Calculated properties

DFT-PBE predicts that As3 Cd2 I1 [#15] (+1.5% biaxial strain in the (001) plane) has a calculated energy band gap of 0.74 eV. Experimentally, unstrained Ga0.25Al0.75As (alloy, F-43m) has a band gap of 2.0 eV (300 K, indirect, Schottky barrier photoresponse). HSE06@PBE gives GaAl3As4 [Amm2] (+1.2% biaxial strain in the (100) plane) a calculated energy band gap of 1.72 eV. GW (G₀W₀@PBE) predicts that Al1 O4 V1 [#65] has a calculated energy band gap of 1.38 eV. PBE0@PBE predicts that AlTaO4 [Cmc21] has a calculated energy band gap of 5.81 eV. When unstrained SiO2 (phase not stated) is measured, the band gap is 9.0 eV (300 K). PBE0 gives orthorhombic tridymite (SiO2) [#20] (+1.5% uniaxial strain along [100]) a calculated energy band gap of 7.95 eV. DFT-PBE predicts that InGa3P4 [R3m] (+1.2% uniaxial strain along [1-100]) has a calculated energy band gap of 0.80 eV. In experiments on InSe (P-6m2), the band gap is 1.31 eV (4 K, near-band-edge photoluminescence peak). PBE+D3(BJ) gives ε-InSe [P-6m2] a calculated energy band gap of 0.28 eV. DFT-PBE predicts that Ba2 O6 Ta1 Ti1 [#123] (-2% biaxial strain in the (100) plane) has a calculated energy band gap of 0.00 eV.